* Ti3O5 [No. 71]: r2SCAN+rVV10 theoretical energy band gap 0.00 eV [experimental value: Ti3O5 (C2/m): band gap = 0.14 eV]
* TlP2ON3 [Ima2]: HSE theoretical energy band gap 3.96 eV